Calculated properties

At the PET-OMAD-S (machine-learned potential) level, Au3Ga3Sb2 (space group Pmm2) shows a frequency of the highest optical mode at Γ in the computed cell of 207.3 cm⁻¹.
At the PBEsol+U level, the silver bismuth molybdenum oxide AgBiMo2O8 (space group #82) shows a CBM effective mass of 1.52 m_0.
According to BLYP, the (101) surface of CoNiSi4 (space group P4/mmm) (12.3 Å film) (remark: doubtful: it includes the strain energy of another functional's geometry) has a γ_surf of 0.8 J m-2.
According to PBE, a neutral Ge(As) center in As4Ge3 (space group #215) (28-site supercell) has a theoretical energy gap between occupied and unoccupied states of 0.000 eV.
At the PBE+D3(BJ) level, HfS4Se4Sn3 (space group #6) (remark: doubtful) shows a directional harmonic mean hole mass ⟨1/m_h*⟩⁻¹ of 0.496 m_0.
At the PBE level, ordered Pt2Ge0.5Si0.5 (space group #12) (remark: doubtful: it includes the strain energy of another functional's geometry) shows a ΔH_f of -0.4 eV atom⁻¹.
At the PBEsol level, the (10-10) surface of NiAl (space group R-3m) (6.2 Å film) shows a γ_surf of 1.6 J m-2.
According to r²SCAN+rVV10, a (11-20)-oriented β-potassium bismuth sulfide surface (10.2 Å thick layer) has an electron affinity χ of 3.1 eV.
According to HSE06, a 2D sheet of boron arsenide (space group #42) (3-layer slab) has an electron affinity χ of 4.2 eV.
According to PBE, a neutral V(S) center (next to 2 Mo and 1 W) in a sheet of tungsten molybdenum sulfide W2MoS6 (27-site supercell) has a vertical distance between the top and bottom atoms of 3.209 Å, an avg. 1NN radial relaxation around the defect (+ outward, − inward) of -0.014 Å and a maximum host-atom displacement of 0.069 Å.
According to LDA, GeMgO4Zn (space group #12) (remark: doubtful: it includes the strain energy of another functional's geometry) has a ΔH_f of -2.1 eV atom⁻¹.
At the LDA level, a Zn(Ga) center in scandium gallium aluminum nitride ScGaAl2N4 (space group #6) (1 out of 4) (remark: doubtful: it includes the strain energy of another functional's geometry) shows a ΔE_sub of 2.6 eV.
At the SCC-DFTB (tight binding) level, a neutral V(Si) center in silicon (relative to the pure elements, supercell of 54 atoms) shows a defect formation energy of 4.2 eV. Measurements on Si (Fd-3m) find a vacancy formation energy of 3.6 eV (error 0.2 eV).
According to WC, a Zn(Ga) center (next to 4 Sb) in AlAsGa2Sb2 (space group #4) (1 out of 8) (remark: doubtful: it includes the strain energy of another functional's geometry) has a ΔE_sub of 0.7 eV.
At the PBE+D3(BJ) level, gallium phosphide shows a G_H of 50.29 GPa, a Young's modulus (Voigt–Reuss–Hill average) of 126.3 GPa, a single-crystal elastic constant C11 of 132.3 GPa, a single-crystal elastic constant C12 of 62.96 GPa, a single-crystal elastic constant C44 of 64.53 GPa and a frequency of the highest optical mode at Γ in the computed cell of 366.7 cm⁻¹. When it is measured, the shear modulus is 56.5 GPa, the Young's modulus is 140 GPa, the C11 is 141.2 GPa (single crystal, 300 K), the C12 is 62.5 GPa (cubic, single crystal) and the C44 is 71.43 GPa.
According to PET-OMat-S (machine-learned potential), wurtzite InN (space group P63mc) has an atomic volume of 16 Å³/atom. When it is measured, the volume is 15.39 Å³/atom (diffraction).
According to r2SCAN, a neutral V(Sn) center in ordered Sn0.125Ge0.25Si0.625 (space group #160) (relative to the pure elements, supercell of 32 atoms) (remark: doubtful: it includes the strain energy of another functional's geometry) has a defect formation energy of 3.0 eV.
At the PBE level, a (11-20)-oriented ordered W0.5Mo0.5N surface (space group #156) (5.8 Å thick layer) (remark: doubtful: it includes the strain energy of another functional's geometry) shows a γ_surf of 1.3 J m-2.
According to PBEsol, a (100)-cut slab of ordered NiGe0.5Si0.5 (around 9 Å in thickness) has a workfunction of 4.7 eV.
According to rev-vdW-DF2, a (110)-oriented B11 AgZr surface (space group #129) (9.7 Å thick layer) (remark: doubtful: it includes the strain energy of another functional's geometry) has a γ_surf of 1.7 J m-2.
According to PBE, a neutral Fe(Sb) center in iron triantimonide skutterudite (Fe-rich environment, 32 atoms per supercell) has a defect formation energy of 2.4 eV.
At the r2SCAN level, a 2D sheet of sodium titanium tungsten oxide NaTiWO4 (remark: doubtful: the average over energy may be far from the value at the Fermi level itself, and can even change the other way) shows a spin polarisation near the Fermi level of 38.08 %.
At the AM05 level, a neutral Ge(Sn) center in CGeSiSn (space group #156) (relative to the pure elements, supercell of 36 atoms) (remark: doubtful: it includes the strain energy of another functional's geometry) shows a defect formation energy of 0.3 eV.
At the PET-OMAD-S (machine-learned potential) level, the (10-10) surface of InGa2P3 (space group P63mc) (6.8 Å film) shows a γ_surf of 0.7 J m-2.